DFT results

Ag (+3% biaxial strain in (111), no Poisson relaxation) was studied in HSE06, where its computed bandgap equals 0.00 eV. When unstrained Ag (Fm-3m) is measured, the band gap is 0 eV (a metal, no gap).
Sc2In2S (space group R-3m, no. 166) was studied in HSE06, where its computed bandgap equals 0.00 eV.
Within LDA+U, BaMnZnF6 (space group P312, no. 149) is found to have a computed bandgap of 3.19 eV.
Within HSE06, Sc2InN3 (space group P-3m1, no. 164) is found to have a computed bandgap of 2.11 eV.
Within LDA, Ge5Sn (space group I-4m2) is found to have a computed bandgap of 0.00 eV.
ScSeF (space group Pnma, no. 62) (with the lattice vectors of YSeF) was studied in HSE06, where its computed bandgap equals 2.73 eV.
HfZrTiSe6 (space group Cm, no. 8) was studied in r2SCAN+D3(BJ), where its computed bandgap equals 0.24 eV.
La6LuScO2 (space group Fm-3m) was studied in r2SCAN, where its computed bandgap equals 0.00 eV.
monoclinic Cu2SiS3 was studied in HSE06, where its computed bandgap equals 2.52 eV. In the lab, it shows a band gap of 2.56 eV (powder).
Fe2CoIr6 (space group P-31m, no. 162) (+4.5% (0001) biaxial strain) was studied in LDA, where its computed bandgap equals 0.00 eV.
solid hydrogen peroxide (HO) (external pressure of 4 GPa) was studied in vdW-DF-cx, where its computed bandgap equals 4.28 eV.
BaScAgTe2Se (space group Cmcm) was studied in r2SCAN, where its computed bandgap equals 0.85 eV.